Computed values

With rev-vdW-DF2, we obtain for SbBN2 (P-3m1) a softest optical mode frequency at q = 0 (negative if unstable) of 10.46 cm-1.

Calculations on Sn4S7Se (R3m) with HSE03 yield a computed lowest direct band-gap energy E_dir of 1.553 eV.

With PBE, we obtain for hexagonal NbCrC2 (P-6m2) a ρ of 7.026 g/cm^3, an avg. NN distance rNN of 2.119 Å, a lattice constant a of 2.902 Å, a c of 5.474 Å and a Cr-site bond length averaged over the 6 nearest neighbours of 2.071 Å.

Calculations on Bi2Sb4Te9 (P-3m1) (-4.5% biaxial strain in the (0001) plane) with PET-MAD-S 1.6+D3(BJ) (machine-learned potential) yield a volume per atom of 31.9 Å^3/atom.

When Fe (Im-3m) is measured, the volume is 11.77 Å³/atom (300 K, diffraction). Calculations on bcc iron with PBE yield a volume per atom of 11.4 Å^3/atom.

Calculations on rhombohedral Mn5Ca6O15 (R32) with PBE+U yield a largest single-site spin moment (m_max) of 3.940 μ_B.

Calculations on rhombohedral TiMg2GeO6 (R3) (-0.8% biaxial strain in the (10-10) plane) with MACE-MPA-0 (machine-learned potential) yield a volume per atom of 10.2 Å^3/atom.

Experimentally, LiCl (Fm-3m) has a band gap of 9.5 eV (rock-salt, approximate). Calculations on rock-salt LiCl (Fm-3m) with PBE yield a computed band gap Eg of 6.55 eV.

Calculations on cubic CdFeCo2 (Fm-3m) (on the lattice of Co2FeAl) with SevenNet-0 (machine-learned potential) yield an incompressibility of 350 GPa.

With PET-OMat-S (machine-learned potential), we obtain for tetragonal TiZrN2 (P4/mmm) an incompressibility of 255 GPa.

With PBE, we obtain for tetragonal HgPbCs2Br6 (P4/mmm) (at 3 GPa) (remark: doubtful) a DOS within ~0.2 eV of EF of 0.050 states/eV per atom.

With LDA, we obtain for orthorhombic ruthenium diphosphide (RuP2) (Pnnm) (on the lattice of RuAs2) an incompressibility of 92 GPa.

Calculations on trigonal Bi2Mg2Ca (P-3m1) (+1.5% uniaxial strain along [0001]) with HSE06@PBE yield a computed band gap Eg of 1.18 eV.

With PBEsol, we obtain for orthorhombic Pd3Pt3GeSi2 (Amm2) (-2.4% biaxial strain in the (001) plane) a DOS within ~0.2 eV of EF of 0.202 states/eV per atom, a ΔE vs. the undeformed cell of 5.495 meV per atom and a ⟨σ∥⟩ (tension positive) of -2.671 GPa.

Calculations on CoNiSi2 (P4/mmm) (-3.6% biaxial strain in the (100) plane) with PET-OMat-S (machine-learned potential) yield a volume per atom of 10.9 Å^3/atom.

Calculations on monoclinic PtSnSe4 (P21/m) with rev-vdW-DF2 yield a lattice constant a of 8.429 Å, a cell length b of 3.829 Å, a c of 8.933 Å, a ρ of 7.328 g/cm^3, an avg. NN distance rNN of 2.595 Å and a cell angle beta (conventional cell) of 98.19 degrees.

In the lab, Co (Fm-3m) shows a C12 of 160 GPa (298 K) and a C44 of 92 GPa (298 K). In the lab, Co (cubic close-packed (fcc), nanocrystalline, Fm-3m) shows an ordered moment of 1.8 μB (film, 21.6 nm, for Co, 300 K, SQUID magnetometry). Calculations on fcc cobalt with PBE yield a c12 of 164.6 GPa, a c44 of 145.8 GPa and a largest single-site spin moment (m_max) of 1.773 μ_B.

With r2SCAN, we obtain for Hf2V2Si3Ge (Pm) a DOS within ~0.2 eV of EF of 0.493 states/eV per atom.

Calculations on orthorhombic GeSi11 (Pmm2) with r2SCAN yield a harmonic mean of the directional hole effective masses of 0.210 m_0, a polycrystalline shear modulus in the Voigt-Reuss-Hill approximation of 67.39 GPa, a polycrystalline Young's modulus (Hill) of 163.4 GPa, a Poisson's ratio νH in the Hill approximation of 0.212 and an empirical Vickers hardness estimate of 10.18 GPa.

When Pt3Mn (Pm-3m) is measured, the net moment is 1.01 μB/atom (give or take 0.08, on a bulk sample). Calculations on L12 Pt3Mn (spins alternating (111) planes) with optB88-vdW yield a net magnetization of 0.00 μB per atom.

Calculations on trigonal Al4TeSe2S (P3m1) (-0.8% uniaxial strain along [1-100]) with SevenNet-l3i5+D3(BJ) (machine-learned potential) yield a volume per atom of 25.9 Å^3/atom.

With PBEsol, we obtain for hexagonal MoTiN2 (P-6m2) (-2% biaxial strain in the (10-10) plane) a c of 5.418 Å, a ρ of 7.605 g/cm^3, an avg. NN distance rNN of 2.111 Å, a min. Ti–1NN distance of 2.127 Å, a maximum first-shell bond length around titanium of 2.142 Å and a lattice strain perpendicular to the (10-10) planes of 1.203 %.

With MACE-MPA-0 (machine-learned potential), we obtain for orthorhombic NiCo3Si8 (Cmmm) (at 5 GPa) a volume per atom of 12.7 Å^3/atom.

Calculations on orthorhombic Sn4SiC3 (Pmm2) with PBE yield a ρ of 5.826 g/cm^3, an avg. NN distance rNN of 2.212 Å, a lattice constant a of 2.940 Å, a cell length b of 3.576 Å, a c of 14.61 Å and an average first-shell bond length around the Sn site of 2.454 Å.

With PBE, we obtain for a 2D form of ReMoS4 (+0.8% biaxial strain in its plane) a DOS within ~0.2 eV of EF of 0.585 states/eV per atom, a ΔE vs. the undeformed cell of 1.023 meV per atom and a mean in-plane 2D stress (positive = tensile) of 0.662 N/m.

Calculations on monoclinic SnMoTe4 (P2/m) with rSCAN yield a DOS within ~0.2 eV of EF of 0.597 states/eV per atom.

Calculations on orthorhombic Al4AgNiIr2 (Cmmm) with SevenNet-0 (machine-learned potential) yield a volume per atom of 14.1 Å^3/atom.

Calculations on rhombohedral NbNaN2 (R-3m) (+2% uniaxial strain along [1-100]) with r2SCAN yield a ΔE vs. the undeformed cell of 5.658 meV per atom and a uniaxial stress (tension positive) of 7.719 GPa.

With SevenNet-0 (machine-learned potential), we obtain for tetragonal K4HI3 (P4/mmm) a volume per atom of 43.7 Å^3/atom.

Calculations on NaPF6 (R-3) with GW (G0W0 from PBE) yield a computed lowest direct band-gap energy E_dir of 12.53 eV.

With HSE06, we obtain for orthorhombic Ti3HfO8 (Cmmm) a computed band gap Eg of 3.52 eV.

With MACE-MPA-0 (machine-learned potential), we obtain for RbLi2Sb (Fm-3m) a softest optical mode frequency at q = 0 (negative if unstable) of 92.95 cm-1.